Calculated properties

| crystal | symmetry | case | method | remark | result | lab value |
|---|---|---|---|---|---|---|
| LiYbRhSb | F-43m | - | DFT (PBEsol) | - | enthalpy of formation -0.7 eV per atom | - |
| Ti₉Cd₃CN₂ | P-3m1 | - | MACE-MPA-0 (machine-learned potential) | - | bulk modulus B 132 GPa | - |
| Y₄Zn₃Ga | R-3m | - | r2SCAN meta-GGA | - | mean atomic volume 23 Å³/atom | - |
| SrTiO₃ (strontium titanium oxide) | I4/m | - | HSE06 hybrid DFT | - | theoretical band gap E_g 4.5 eV | SrTiO3 (Pm-3m): band gap = 3.2 eV (bulk) |
| MnCu₅As | P4/mmm | external pressure of 10 GPa | PET-OMat-S (machine-learned potential) | - | mean atomic volume 13 Å³/atom | - |
| ZnTa2O6 | P42/mnm | - | B3PW91 | - | theoretical band gap E_g 4.7 eV | ZnTa2O6 (Pbcn): band gap = 4.36 eV |
| FeRh₂Al | P4/mmm | - | DFT (PBEsol) | - | elastic stiffness coefficient c12 174.9 GPa; elastic stiffness coefficient c13 180.5 GPa; elastic stiffness coefficient c33 308.0 GPa; elastic stiffness coefficient c44 132.0 GPa; maximum site-projected spin moment 3.126 Bohr magnetons; magnetocrystalline anisotropy per atom (positive favours an easy axis over an easy plane) 0.010 meV atom⁻¹ | - |
| NbV₂P | Cmcm | - | DFT (PBEsol) | - | mean atomic volume 14 Å³/atom | - |
| Hf2ZrTiSi4 | Pm | -4.5% uniaxial strain along [100] | revTPSS | - | electronic DOS in a window of about ±0.2 eV centered on the Fermi energy 0.247 states/eV per atom | - |
| ScSiSe₃ | Cmc2₁ | - | r2SCAN+rVV10 | - | mean atomic volume 23 Å³/atom | - |
| FePtSe₄ | P2₁/c | - | PET-OMat-S (machine-learned potential) | - | mean atomic volume 18 Å³/atom | - |
| PdO₂F₅ | P1 | uniaxial strain ε = +2.4% along [001] | r2SCAN+D3(BJ) | - | length of lattice vector a 3.971 Å; lattice parameter b 4.741 Å; lattice parameter c 6.328 Å; density 3.934 g/cm3; mean nearest-neighbour (NN) spacing 1.730 Å; minimum first-shell distance around F 1.900 Å | - |
| Fe5Pt4Mn | Pmmm | - | DFT (PBEsol) | doubtful | net magnetization 1.7 μB per atom | - |
| VPt2SSe5 | P3m1 | spins ferromagnetic | DFT-LDA | - | net magnetization 0.1 μB per atom | - |
| TaNbN | Cm | +0.75% biaxial strain in the (001) plane | DFT (PBEsol) | - | mean atomic volume 13 Å³/atom | - |
| V₄Mo₃Co | P4/mmm | - | r2SCAN meta-GGA | - | 589 nm reflectivity 60.99 %; RI at 193 nm 0.804 | - |
| ZrMoCN | R3m | - | r2SCAN meta-GGA | - | enthalpy of formation -0.9 eV per atom | - |
| ZrTe₅ (zirconium pentatelluride) | Cmcm | uniaxial strain ε = +1.5% along [001] | revPBE0 | - | theoretical band gap E_g 0.5 eV | unstrained ZrTe5 (orthorhombic Cmcm): band gap = 0.01 eV (single crystal, 2 K, magneto-optical transmission) |
| Au2Al3Zn | Pn-3m | - | optPBE-vdW | - | bulk modulus B 93 GPa | - |
| Ag₈Ge | I4/mmm | - | r2SCAN meta-GGA | - | density 9.973 g/cm3; mean nearest-neighbour (NN) spacing 2.887 Å; length of lattice vector a 8.784 Å; lattice parameter c 4.038 Å; mean distance between the silver site and the 12 closest atoms 2.904 Å | - |
| YNiGe₂ | Cmcm | +3% (010) biaxial strain | r2SCAN meta-GGA | - | electronic DOS in a window of about ±0.2 eV centered on the Fermi energy 0.387 states/eV per atom; ΔE vs. the undeformed cell 10.40 meV atom⁻¹; half-trace of the in-plane stress tensor (compression negative) 3.352 GPa | - |
| TiIrGa | P6₃/mmc | - | DFT-LDA | - | lowest ω_opt(Γ) (< 0 if imaginary) 45.97 cm⁻¹ | - |
| Au₅Zn₄Ge | P4/mmm | external pressure of 8 GPa | HSE06 hybrid DFT | - | theoretical band gap E_g 0.0 eV | - |
| SbAlO₃ | R3m | - | HSE06 hybrid DFT | - | theoretical band gap E_g 4.3 eV | - |